Simulation summary

rev-vdW-DF2 run on Y4RuZn3 in P4/mmm finished: average volume per atom = 21.5 Å³ per atom
SevenNet-0 (machine-learned potential) run on CdTlAs₃O₆ in R3 finished: average volume per atom = 21.7 Å³ per atom
PET-MAD-S 1.6 (machine-learned potential) run on MgCd₂ZnTe₄ in Pmm2 finished: average volume per atom = 33.0 Å³ per atom
r2SCAN+D3(BJ)-ATM run on BaSrLa4Cd2O10 in I422 finished: average volume per atom = 16.0 Å³ per atom
hybrid DFT (HSE06) run on TaV₂Si₆ in C222 finished: average volume per atom = 13.1 Å³ per atom
SCAN+rVV10 run on L12 VPd₃, +2.4% equibiaxial strain in (111) (remark: not the ground state) finished: average volume per atom = 14.7 Å³ per atom [measured: unstrained VPd3 (I4/mmm): volume 14.34 Å³/atom (diffraction)]
r2SCAN+D3(BJ) run on Sb₆WO₁₂ in R-3 finished: average volume per atom = 15.9 Å³ per atom
DFT (r2SCAN) run on AgCu₂Al₄ in I4/mmm finished: average volume per atom = 15.4 Å³ per atom
hybrid DFT (HSE06) run on PtB3 in P-6m2 finished: average volume per atom = 8.8 Å³ per atom
DFT-PBEsol run on La₃Te₂S in P-3m1, at 6 gigapascals finished: average volume per atom = 27.6 Å³ per atom
DFT-PBEsol run on GaAlS₃ in R32 finished: average volume per atom = 17.5 Å³ per atom
DFT-PBEsol run on ordered Ba₀.₇₅Ca₀.₂₅Te in Cmmm, +1% equibiaxial strain in (001) finished: average volume per atom = 39.7 Å³ per atom
r2SCAN+rVV10 run on Cr3Cu2 in I4/mmm, at 4 GPa (remark: doubtful) finished: average volume per atom = 12.2 Å³ per atom
hybrid DFT (HSE06) run on Sn5GeSi3C in Cm, -1.5% biaxial strain in the (001) plane finished: average volume per atom = 24.3 Å³ per atom
TM run on PtAg₅ in P-6m2 finished: average volume per atom = 16.4 Å³ per atom
DFT (r2SCAN) run on FeAu₃ in Pmmn finished: average volume per atom = 16.5 Å³ per atom
DFT (r2SCAN) run on Ta₃NbRh₄In₂ in Amm2, -0.8% equibiaxial strain in (010) finished: average volume per atom = 16.8 Å³ per atom
PET-OMat-S (machine-learned potential) run on IrCu7 in Fm-3m finished: average volume per atom = 12.3 Å³ per atom
AM05 run on AuCd₅ in P-62m finished: average volume per atom = 19.6 Å³ per atom
DFT-PBEsol run on TaCu₃ in P6₃/mmc finished: average volume per atom = 13.0 Å³ per atom
PET-MAD-S 1.6 (machine-learned potential) run on ordered ZnS₀.₇₅Se₀.₂₅ in P-4m2, at 16 gigapascals finished: average volume per atom = 17.4 Å³ per atom
vdW-DF3-opt1 run on Y₆C₃SeS₂ in C2/m finished: average volume per atom = 18.9 Å³ per atom
DFT-PBEsol run on Li₂BiSbSe₄ in P2/m finished: average volume per atom = 22.9 Å³ per atom
DFT (r2SCAN) run on Ti₂TaMo₃ in Pm finished: average volume per atom = 16.2 Å³ per atom
hybrid DFT (HSE06) run on WMoSn in I4/mmm finished: average volume per atom = 18.5 Å³ per atom
DFT-PBEsol run on YAuSi in P-62m finished: average volume per atom = 19.0 Å³ per atom [measured: YAuSi (P63mc): volume 20.03 Å³/atom (diffraction)]
DFT-PBEsol run on Mg₂HgO₃ in I4/mmm finished: average volume per atom = 11.5 Å³ per atom
rMS-RPBEl run on K₂AsBr₅ in C2 finished: average volume per atom = 48.3 Å³ per atom
DFT (LDA) run on CuSi in Pm-3m finished: average volume per atom = 12.7 Å³ per atom
hybrid DFT (HSE06) run on Rb₃ClI₂ in P-3m1 finished: average volume per atom = 46.2 Å³ per atom
DFT (r2SCAN) run on Rb2AuAs in Cmcm finished: average volume per atom = 32.9 Å³ per atom
hybrid DFT (HSE06) run on In2LuAlS6 in R3 finished: average volume per atom = 21.2 Å³ per atom